First-principles data

Calculations on FeAlF5 (Immm) with LDA yield a maximum local spin moment of 3.613 μ_B. With MACE-MPA-0 (machine-learned potential), we obtain for a neutral O vacancy (next to 2 Zr) in HfZrO4 (P-4m2) (24-atom cell, from the pure elements) an E_form of 5.68 eV. Calculations on the (010) surface of YHfCoNi (Pmc21) (10.3 Å film) with PBE yield a work function φ of 3.03 eV. With HSE06@PBE, we obtain for a neutral Si-on-Ge antisite (site 6 of 6) in SnSi5Ge6 (Pm) (24-atom cell) a calculated largest energy gap near the Fermi level of 0.849 eV and a calculated highest occupied to lowest unoccupied eigenvalue gap of 0.849 eV. Calculations on the (110) surface of chalcopyrite NaPN2 (8.8-Å-thick slab) with r2SCAN yield an ionization potential (IP) of 5.45 eV. With HSE06@PBE, we obtain for lanthanum yttrium oxide (P-3m1) a calculated VBM–CBM gap of 5.68 eV. With HSE06@PBE, we obtain for LaAlO3 (Cmcm) a calculated largest energy gap near the Fermi level of 6.192 eV and a calculated highest occupied to lowest unoccupied eigenvalue gap of 6.192 eV. In experiments on LaAlO3 (amorphous), the band gap is 5.6 eV. With PBE+D3(BJ), we obtain for a sheet of BiSbSeTe2 (R3m) (1L nanosheet) (remark: doubtful) an ionization potential (IP) of 5.07 eV. Calculations on SnGe (F-43m) with PBE yield a mean atomic volume of 30.0 A^3/atom. Calculations on ordered InAl0.5Ga0.5O3 (R3) with PBE (remark: doubtful: it includes the strain energy of another functional's geometry) yield an alloy formation enthalpy from the R32 parent compounds InAlO3 and InGaO3 of -1.218 meV per atom. With optB88-vdW, we obtain for SiSe2 (Ibam) a mean atomic volume of 28.3 A^3/atom. Experimentally, it has a volume of 28.25 Å³/atom (diffraction). Calculations on the (11-20) surface of ordered Sc0.5Al0.5N (R3m) (11.5-Å-thick slab) with HSE06 yield an ionization potential (IP) of 4.75 eV. Calculations on the (100) surface of rutile-type silicon dioxide (6.4-Å-thick slab) with non-SCC DFTB (tight binding) yield a surface energy γ of 0.87 J m-2. Measurements on SiO2 (amorphous) find a mean surface energy of 0.26 J/m² (296 K, total surface energy, anhydrous, heat of solution). Calculations on a neutral interstitial oxygen atom (O_i) in rhombohedral antimony (R-3m) (simulation box of 32 atoms) with PBE+D4 yield a near-Fermi-level density of states (DOS, window half-width ≈ 0.4 eV) of 0.230 states/eV per atom. With PBEsol, we obtain for Ca3SnTa4O14 (R-3m) a mean atomic volume of 13.0 A^3/atom. With SevenNet-0 (machine-learned potential), we obtain for NaBiSSe (Pmn2_1) a B0 of 34 GPa. With PBE, we obtain for a neutral vacant gallium site (Va_Ga) (site 1 of 3) in ordered In0.4Ga0.6P0.2As0.8 (Cm) (simulation box of 30 atoms) (remark: doubtful: the moment doesn't fit the electron count, so bands are partly filled on this k-mesh) a net spin magnetization integrated over the cell of 0.688 μ_B and a maximum local spin moment of 0.068 μ_B. Calculations on the (100) surface of LiLaSb2 (P4/nmm) (4.3 Å film) with PBEsol yield a calculated VBM–CBM gap of 0.00 eV. Calculations on ordered In0.25Ga0.25Al0.5Sb (Cm) with PBEsol yield a calculated largest energy gap near the Fermi level of 0.375 eV and a calculated highest occupied to lowest unoccupied eigenvalue gap of 0.375 eV. With LDA, we obtain for a (010) film of TiMo (about 9 Å thick ({110} on the underlying cubic axes), with Cu for the outermost Ti) a near-Fermi-level density of states (DOS, window half-width ≈ 0.2 eV) of 1.093 states/eV per atom. With PBE+D3(BJ), we obtain for a neutral vacant selenium site (Va_Se) in NbWS2Se2 (P-6m2) (simulation box of 24 atoms) a near-Fermi-level density of states (DOS, window half-width ≈ 0.4 eV) of 0.314 states/eV per atom. With PET-OMAD-S (machine-learned potential), we obtain for the (001) surface of CrB-type strontium monosilicide (12.2-Å-thick slab) a surface energy γ of 0.69 J m-2. Calculations on a neutral Cu vacancy in CuGaGe2O6 (R3) (40-atom cell) with PBE+D3 yield a near-Fermi-level density of states (DOS, window half-width ≈ 0.4 eV) of 0.185 states/eV per atom. Calculations on a zinc-on-gallium substitution (Zn_Ga) (site 1 of 2) in ordered In0.5Ga0.5Se (P3m1) (substituted fraction x = 1/8) with optB88-vdW (remark: doubtful) yield a net spin magnetization integrated over the cell of 0.000 μ_B and a maximum local spin moment of 0.000 μ_B. With PBEsol, we obtain for the (11-20) surface of intermetallic Au6Cu (R-3m) (7.3-Å-thick slab) (remark: doubtful: it includes the strain energy of another functional's geometry) a surface energy γ of 1.57 J m-2. Calculations on a sheet of indium monosulfide (P6_3/mmc) (number of layers: 2) with HSE06@PBE yield an ionization potential (IP) of 6.59 eV. Calculations on ordered MoTe1.5S0.5 (Cm) with vdW-DF-C09 yield a calculated VBM–CBM gap of 0.60 eV. With rVV10, we obtain for the (11-20) surface of indium gallium aluminum arsenide (InGaAlAs3) (P3m1) (6.2-Å-thick slab) an EA of 4.78 eV. With PET-MAD-S 1.6 (machine-learned potential), we obtain for the (100) surface of titanium monosilicide (Cmmm) (5.4-Å-thick slab) a surface energy γ of 1.80 J m-2. Calculations on the (0001) surface of intermetallic CoCu2 (P-3m1) (19.0-Å-thick slab) with revPBE yield a near-Fermi-level density of states (DOS, window half-width ≈ 0.2 eV) of 0.837 states/eV per atom, a spin polarization ratio near the Fermi energy of -60.54 % and a maximum local spin moment of 1.683 μ_B. Calculations on a sheet of antimony triselenide (Pnma) (number of layers: 2) with HSE06@PBE yield an EA of 4.04 eV. In the lab, Sb2Se3 (Pnma) shows an electron affinity of 4.15 eV. Calculations on sodium zinc germanide (Na6ZnGe2) (C2/m) with PBEsol yield a near-Fermi-level density of states (DOS, window half-width ≈ 0.2 eV) of 0.098 states/eV per atom.